First-principles data

We ran HSE06+D3(BJ) on Ta3SBr7 (Cm) (+1.5% uniaxial strain along [010]) and found that its theoretical smallest direct gap is 1.594 eV and its median energy of the optical transitions is 6.457 eV. We ran HSE06 on RbCsAs2O5 (P1) and found that its theoretical smallest direct gap is 5.593 eV. We ran HSE06 on GaIn5P5Sb (Pmm2) and found that its theoretical smallest direct gap is 0.776 eV. We ran PBEsol on HfCdN2 (I41/amd) (on the lattice of ZnHfN2) and found that its theoretical smallest direct gap is 2.217 eV. When C10H6O6 (C2/c) is calculated with HSE06+D3(BJ), the theoretical smallest direct gap is 3.286 eV. We ran HSE06 on CuMgKS2 (P2/c) and found that its theoretical smallest direct gap is 3.676 eV. When α-PbO (P4/nmm) (+4.5% shear strain between [100] and [001]) is calculated with optB86b-vdW, the theoretical smallest direct gap is 2.153 eV. Experimentally, unstrained PbO (P4/nmm) has a smallest direct gap of 2.84 eV (300 K, optical absorption). We ran HSE06 on Ge6Si3C (I-4m2) and found that its theoretical smallest direct gap is 0.467 eV.